First-principles data

- PdCo [R-3m, rhombohedral]: r2SCAN+rVV10 near-Fermi-level density of states (DOS, window half-width ≈ 0.2 eV) 0.961 states/eV per atom, Fermi-surface average of vF 3.962 10⁵ m/s, spin polarisation near the Fermi level -75.01 %, largest on-site spin moment 2.057 μB; vs experiment: Co0.5Pd0.5 (alloy, Fm-3m): ordered moment = 1.97 μB (for Co, magnetic diffuse neutron scattering)